At the HSE06+D3 level, TiSHCl in R3m (+1.6% biaxial strain in the (0001) plane) shows an ε_zz (z normal to the (0001) plane) of -0.477 %.
At the SCAN+rVV10 level, Fe2Pd2Pt3 in C2/m, No. 12 (++− spin pattern) shows a magnetic moment per atom of 0.33 μ_B/atom.
At the DFT (LDA) level, Mg2Pt4AlGa3 in Fmm2 shows a density of states N(E) averaged over approximately E_F ± 0.4 eV of 0.354 states/eV per atom.
According to DFT-r2SCAN, Cu2MgS3SeSn in Cc, No. 9 has a volume of 20.3 Å^3/atom.
At the PET-OMat-S (machine-learned potential) level, LaPb2PtSi in I4mm, No. 107 shows a volume of 25.2 Å^3/atom.
According to DFT (LDA), a sheet of GeBiSbTe4 (+1.2% biaxial strain in its plane) (remark: doubtful) has an ionization potential of 5.43 eV.
According to PBEsol+D3, BaCu2Se4Si in I222, No. 23 ([100] axis strained uniaxially by -0.8%) has a computed VBM–CBM gap of 1.05 eV. In the lab, unstrained BaCu2Se4Si (P3221) shows a band gap of 2.62 eV (powder).
According to DFT-r2SCAN, C6H16I2N2Pd in C2/c, No. 15 (3 GPa) has an electron effective mass m* of 1.03 mₑ.
At the PET-MAD-S 1.6 (machine-learned potential) level, Ag2CdCsF5 in Immm, No. 71 (remark: without LO-TO splitting) shows an ω_max(Γ) of 460 cm⁻¹.
At the sX-LDA level, Ag4In4S3Se5 in P1, No. 1 ((001) biaxial strain, ε = +1%) shows a computed VBM–CBM gap of 1.15 eV.
According to WC, Y2Sc2InN5 in C2 (remark: doubtful) has an electron effective mass m* of 0.39 mₑ.
At the DFT-r2SCAN level, dialuminum triselenide (Al2Se3) in Pna21, No. 33 ([100] axis strained uniaxially by +0.8%) shows a cell length a of 6.617 angstrom, a lattice parameter b of 10.99 angstrom, a lattice constant c of 12.18 angstrom, a density of 4.364 g cm⁻³, a mean NN distance of 2.413 angstrom and a smallest first-neighbour distance of selenium of 2.363 angstrom. Measurements on unstrained Al2Se3 (α) find a density of 3.91 g/cm³.
At the DFT-PBEsol level, KRhS2 in R3m shows a C13 of 40.70 GPa, a C33 of 98.46 GPa, a C44 of 30.28 GPa, an isotropic Poisson ratio (VRH) of 0.282, a polycrystalline longitudinal sound velocity of 5.239 km s⁻¹ and a shear sound speed (polycrystalline) of 2.886 km s⁻¹.
At the PET-OMAD-S (machine-learned potential) level, Cd2CuScTe4 in Ama2, No. 40 shows a shear sound speed (polycrystalline) of 1.474 km s⁻¹ and a Debye temperature (elastic) of 156.4 K.
According to DFT-PBEsol, Ca3N3V in Cmcm, No. 63 has a volume of 15.5 Å^3/atom. Experimentally, it has a volume of 16.04 Å³/atom (diffraction).
At the rVV10 level, IrZrTe4 in P2/m shows a volume of 28.9 Å^3/atom.